{"compound": "NiTi", "space_group": "P31m", "system": "at 4 GPa", "observed": "NiTi (P21/m) at ambient pressure: volume 13.73 Å³/atom (diffraction)", "method": "EAM (force field)", "remark": "doubtful", "volume [Å³ per atom]": 14}